Simulation summary

- α-silver aluminate, substitutional vanadium impurity at the Ag site, substituted fraction x = 1/7: r2SCAN meta-GGA calculated widest gap in the density of states around E_F 1.007 eV, calculated E_gap (HOMO-LUMO) 0.000 eV [experiment: undoped AgAlO2 (3-layer polytype, R-3m): band gap 3.2 eV (powder, diffuse reflectance)]
- scheelite-type SrMoO4 (space group I41/a), Ba substituting for Sr, 1 in 8: DD-r2SCANH calculated widest gap in the density of states around E_F 6.686 eV, calculated E_gap (HOMO-LUMO) 6.686 eV